First-principles data

Calculations on MnWO4 in P2/c with rVV10 (remark: in its own antiferromagnetic order) yield a magnetic moment per atom of 0.00 μB/atom.

Calculations on Cs2AgF4 in Cmce with revPBE+D3 yield an Ag spin moment of 0.51 μB.

Calculations on Th3P4-type La3S4 with r2SCAN+D3 yield a unit-cell edge length a of 8.708 Å. In the lab, it shows a = 8.73 Å.

Calculations on magnesite (MgCO3) with HSEsol yield a calculated VBM–CBM gap of 7.17 eV.

Calculations on Li2PbGeS4 in I-42m (on the r2SCAN structure) with HISS yield a calculated VBM–CBM gap of 3.38 eV. In experiments on it, the band gap is 2.41 eV.

With DFT (PBEsol), we obtain for zinc-blende BeS a unit-cell edge length a of 4.843 Å. When it is measured, a = 4.86 Å (sphalerite, powder).

Calculations on CeB4 in P4/mbm with DFT (PBE) yield a unit-cell edge length a of 7.175 Å. Experimentally, it has a = 7.205, c = 4.091 Å (tetragonal).

Calculations on hexagonal GeO2 with HSE06 hybrid DFT yield a V/N of 14.1 Å^3/atom. In the lab, it shows a volume of 13.53 Å³/atom (diffraction).